With HSE06, we obtain for Rb$_{2}$ScInCl$_{6}$ (R-3) a theoretical widest band gap in the vicinity of the Fermi level of 4.070 eV and a theoretical HOMO-LUMO gap of 4.070 eV.
Calculations on the point defect $\mathrm{O_{S}}$ (site 1 of 2) in BaCu$_{2}$GeS$_{4}$ (P3$_{1}$21) (site fraction 1/36) with HSE06 yield a theoretical widest band gap in the vicinity of the Fermi level of 2.366 eV and a theoretical HOMO-LUMO gap of 2.366 eV. Experimentally, undoped BaCu2GeS4 (P3121) has a band gap of 2.49 eV (UV-vis diffuse reflectance).
With DD-RSH-CAM, we obtain for Cu2GaAlS4 (I-42m) a theoretical widest band gap in the vicinity of the Fermi level of 2.837 eV and a theoretical HOMO-LUMO gap of 2.837 eV.
Calculations on the point defect $\mathrm{As_{Si}}$ in silicon dichloride (SiCl$_{2}$) (Pnma) (site fraction 1/8) with rVV10 (remark: doubtful) yield a theoretical widest band gap in the vicinity of the Fermi level of 0.380 eV.
With HISS, we obtain for Cs$_{2}$TeCl$_{4}$I$_{2}$ (I4/m) a theoretical widest band gap in the vicinity of the Fermi level of 2.506 eV and a theoretical HOMO-LUMO gap of 2.506 eV.
Calculations on a substitutional vanadium impurity at the Hf site (site 1 of 3) in Hf$_{3}$SnO$_{8}$ (P2) (site fraction 1/6) with r²SCAN yield a theoretical widest band gap in the vicinity of the Fermi level of 1.679 eV and a theoretical HOMO-LUMO gap of 0.827 eV.
Calculations on Cd$_{2}$GeSe$_{4}$ (I-42m) with DD-RSH-CAM yield a theoretical widest band gap in the vicinity of the Fermi level of 2.775 eV and a theoretical HOMO-LUMO gap of 2.775 eV.
With HSE06, we obtain for the point defect $\mathrm{Se_{In}}^{0}$ (site 1 of 3) in a sheet of ordered In$_{0.875}$Ga$_{0.125}$Se (32-atom supercell) (remark: doubtful) a theoretical widest band gap in the vicinity of the Fermi level of 1.215 eV.
Calculations on the point defect $\mathrm{Ga_{Zn}}$ (site 1 of 2) in Zn$_{2}$In$_{2}$S$_{5}$ (R3m) (site fraction 1/8) with HSE06+D3(BJ) yield a theoretical widest band gap in the vicinity of the Fermi level of 0.415 eV and a theoretical HOMO-LUMO gap of 0.000 eV. When undoped Zn2In2S5 (IIIa, R3m) is measured, the band gap is 2.7 eV (300 K, direct, E perpendicular to c, absorption).
With HSE12, we obtain for a substitutional vanadium impurity at the S site in monazite-type calcium sulfate (site fraction 1/4) (remark: doubtful) a theoretical widest band gap in the vicinity of the Fermi level of 3.052 eV.
Calculations on the point defect $\mathrm{v_{N}}^{0}$ (site 6 of 8) in ScInAl$_{6}$N$_{8}$ (P3m1) (64-atom supercell) with HSE06 yield a theoretical widest band gap in the vicinity of the Fermi level of 2.074 eV and a theoretical HOMO-LUMO gap of 0.000 eV.
With HSE06, we obtain for the point defect $\mathrm{Hg_{Tl}}$ in CsTlTe (P3m1) (site fraction 1/9) a theoretical widest band gap in the vicinity of the Fermi level of 0.539 eV, a theoretical HOMO-LUMO gap of 0.472 eV, a total spin magnetic moment of the cell of 1 μB and a largest atomic spin magnetic moment of 0.207 μB.
Calculations on Sb substituting for Rh in ZnRhF6 (R-3) (1 in 4) with HSE06 yield a theoretical widest band gap in the vicinity of the Fermi level of 2.356 eV, a total spin magnetic moment of the cell of 2 μB and a largest atomic spin magnetic moment of 0.445 μB.
Calculations on In$_{4}$Ga$_{3}$AlP$_{8}$ (Pm) with MS1 yield a theoretical widest band gap in the vicinity of the Fermi level of 1.444 eV and a theoretical HOMO-LUMO gap of 1.444 eV.
With HISS, we obtain for Cd$_{4}$Hg$_{2}$S$_{5}$Te (C222) a theoretical widest band gap in the vicinity of the Fermi level of 1.656 eV and a theoretical HOMO-LUMO gap of 1.656 eV.
Calculations on Ba$_{2}$ZrTiO$_{6}$ (Fm-3m) with GAM yield a theoretical widest band gap in the vicinity of the Fermi level of 2.351 eV and a theoretical HOMO-LUMO gap of 2.351 eV. Measurements on Ba2ZrTiO6 (alloy, Pm-3m) find a band gap of 3.3 eV (diffuse reflectance).